Computed values

Task: estimate the the study of a defect (r2SCAN+rVV10, against HSE06's band edges) result for the point defect Pd_Al in tetragonal Al2GeTe (I-42d, no. 122).
Answer: defect formation energy for a midgap Fermi level, minimized over the allowed atomic chemical potentials 3.21 eV

Q: What does HSEsol give for tetragonal Ag8Mg16Al7SbTe32 (I-42m, no. 121)?
A: The calculated electronic band gap is 1.78 eV.

Task: estimate the r2SCAN meta-GGA result for the rhombohedral MnCo2Ga4(01-15) surface (R-3m, no. 166) (remark: on (01−15), next to Co).
Answer: energy barrier for dissociating gaseous CH4 on the surface (r²SCAN) 0.936 eV and TS energy for CH4 bond scission calculated with the r2SCAN meta-GGA 0.94 eV

Task: estimate the HSE06 hybrid DFT result for monoclinic GeSiSe3 (C2/m, no. 12).
Answer: calculated smallest direct band-gap energy E_g,dir 1.45 eV and calculated band gap with SOC 1.41 eV

Task: estimate the r2SCAN+rVV10, against HSE06's band edges result for the point defect Cu_Zn in tetragonal ordered Mg0.5Zn0.5Se (P-4m2, no. 115).
Answer: donor ionisation energy (E_C − E_D) 2.69 eV, acceptor charge transition level referenced to the VBM 1.17 eV and min(E_T − E_V, E_C − E_T) for the deepest defect level 1.17 eV

Q: What does r2SCAN meta-GGA give for the orthorhombic Sc2TaC3(103) surface (Immm, no. 71)?
A: The surface energy γ is 1.56 J/m2.

Q: What does r2SCAN meta-GGA give for the monoclinic Dy3U2Ru4(001) surface (C2/m, no. 12)?
A: The surface energy γ is 1.38 J/m2.

Q: What does r2SCAN meta-GGA give for the tetragonal Dy2InGe2(110) surface (P4/mbm, no. 127)?
A: The surface energy γ is 0.96 J/m2.

Q: What does the study of a defect (r2SCAN, against HSE06's band edges) give for the point defect H_i in rhombohedral ordered Ga0.5Al0.5As0.5P0.5 (R3m, no. 160)?
A: The defect formation energy for a midgap Fermi level, minimized over the allowed atomic chemical potentials is 2.00 eV.

Q: What does HSE06 hybrid DFT give for ε-Ag2V4O11 (C2/m)?
A: The calculated electronic band gap is 2.20 eV.
Experimentally, Ag2V4O11 (C2/m) has a band gap of 2.0 eV (nanostructure, diffuse reflectance).

Q: What does r2SCAN+rVV10 give for cubic SrCaTiNbO6 (F-43m, no. 216)?
A: The compression modulus is 184 GPa.

Q: What does r2SCAN+D4 give for the (103) surface of BiOS (I4/mmm)?
A: The surface energy γ is 0.66 J/m2.

Q: What does r2SCAN meta-GGA give for cubic MgPd2Ag (Fm-3m, no. 225)?
A: The compression modulus is 124 GPa.

Q: What does HSE06, as a correction to r2SCAN give for the monoclinic scandium tantalate(010) surface (C2/c, no. 15) (atoms: as cut, against: SiC)?
A: The ionisation energy calculated with HSE06 is 8.79 eV and the depth of the HSE06 conduction band minimum below the vacuum level is 3.37 eV.

Task: estimate the HSE06 with spin-orbit coupling result for monoclinic BaTe2F10 (C2/c, no. 15).
Answer: E_g,dir − E_g (HSE06+SOC) 0.13 eV and decrease in the HSE06 bandgap on including SOC 0.10 eV

Q: What does G0W0 from r2SCAN give for monoclinic Lu2GeO5 (C2/c, no. 15)?
A: The one-shot GW band gap is 6.36 eV.

Task: estimate the DFT (PBEsol) result for Nb4AlC3 (P63/mmc).
Answer: shear modulus G 156 GPa and Young's modulus E 381 GPa
In experiments on it, the shear modulus is 127 GPa and the Young's modulus is 306 GPa.

Q: What does r2SCAN meta-GGA give for the tetragonal Nb8Rh(310) surface (I4/mmm, no. 139)?
A: The surface energy γ is 2.60 J/m2.

Q: What does r2SCAN+U give for gamma-ferric oxyhydroxide (Cmcm, no. 63)?
A: The compression modulus is 168 GPa.
In experiments on FeO2H (goethite, Pnma), the bulk modulus is 126 GPa (298 K, second-order Birch-Murnaghan fit, K' fixed at 4, 0-32 GPa, high-pressure X-ray diffraction).

Q: What does r2SCAN, against HSE06's band edges give for the point defect Sn_Y in monoclinic Ba2Y2O5 (C2/m, no. 12)?
A: The donor ionisation energy (E_C − E_D) is 1.11 eV, the acceptor charge transition level referenced to the VBM is 3.24 eV and the min(E_T − E_V, E_C − E_T) for the deepest defect level is 1.11 eV.

Task: estimate the r2SCAN+rVV10 result for orthorhombic Sm2ZrS5 (Pnma, no. 62).
Answer: energy cost of the most favourable interchange of two atoms of different species 1.43 eV

Task: estimate the r2SCAN meta-GGA result for Y2AlGe (Amm2).
Answer: shear modulus G 56 GPa and Young's modulus E 135 GPa

Task: estimate the r2SCAN+rVV10 result for orthorhombic Pr5NiSb2 (Pbam, no. 55) (remark: 4f moments left out).
Answer: magnetic moment per atom 0.00 μB/atom

Task: estimate the r2SCAN meta-GGA result for cubic perovskite SrCoO3 (Pm-3m).
Answer: ΔH_f -1.94 eV/atom